DFT results

We ran HSE06@PBE on CsInOS (Pmm2) and found that its calculated smallest direct gap is 1.418 eV.

We ran PET-MAD-S 1.6 (machine-learned potential) on BiGaN2 (P4/mmm) and found that its elastic constant C44 is 87.35 GPa, its Poisson's ratio (Hill average) is 0.272, its longitudinal speed of sound in a polycrystal is 5.377 km/s, its transverse speed of sound in a polycrystal is 3.010 km/s and its elastic Debye temperature is 418.1 K.

When In2BiBr (Imm2) ((001) in-plane biaxial strain of +1.5%) is calculated with PBEsol, the lattice constant a is 4.090 Å, the lattice constant b is 4.544 Å, the lattice constant c is 13.14 Å, the density is 7.053 g/cm³, the mean distance to the nearest neighbour is 2.960 Å and the shortest distance from Br to its first shell of neighbours is 3.057 Å.

When Ta2NbCo9 (P4/mmm) (P = 10 GPa) is calculated with MACE-MPA-0 (machine-learned potential), the volume is 11.7 Å³/atom.

When Y4AsO4Cl (P2/m) (+0.5% uniaxial strain along [010]) is calculated with LDA, the hole mass (harmonic mean over directions) is 0.682 m_e, the energy relative to the unstrained cell is 0.197 meV/atom and the uniaxial stress, positive in tension is 0.783 GPa.

We ran r2SCAN on ZrSiC2 (R3m) (at the lattice parameters of TiSiC2) and found that its hole mass (harmonic mean over directions) is 0.692 m_e.

When In3GaTeSe3 (P3m1) (at 2 GPa) is calculated with HSE06@PBE, the calculated smallest direct gap is 0.726 eV.

We ran r2SCAN on IrPt4Al7 (P2/m) (P = 16 GPa) and found that its volume is 15.6 Å³/atom.

When BiNbTe4 (Imma) is calculated with LDA, the calculated band gap is 0.00 eV.

When Ni3Ga2Sn2 (Cm) (uniaxial strain ∥ [100]: +2%) is calculated with LDA, the volume is 15.4 Å³/atom.

We ran LDA on AuInCr4S8 (F-43m) (spins ferromagnetic) and found that its net moment is 0.85 μB/atom.

When AgBeAs (P63/mmc) is calculated with PBE, the volume is 17.0 Å³/atom.

When Fe2Co2PtNi (P4mm) is calculated with EAM (force field), the shear modulus (Hill average) is 67.98 GPa, the Young's modulus (Hill average) is 183.6 GPa, the elastic constant C11 is 237.0 GPa, the elastic constant C12 is 192.6 GPa, the elastic constant C13 is 182.7 GPa and the elastic constant C33 is 246.0 GPa.

We ran PBE on Sn3Ge3Si4 (Imm2) ((100) in-plane biaxial strain of +2.4%) and found that its energy relative to the unstrained cell is 10.71 meV/atom and its mean in-plane stress, positive in tension is 2.520 GPa.

We ran AM05 on rock-salt AgBr (Fm-3m) ((111) in-plane biaxial strain of -0.5%) and found that its volume is 23.5 Å³/atom. Measurements on unstrained AgBr (Fm-3m) find a volume of 24.04 Å³/atom (diffraction).

We ran PBE on InVO3 (R32) and found that its density of states within about 0.2 eV of the Fermi level is 0.483 states/eV per atom and its spin polarisation near the Fermi level is 98.37 %.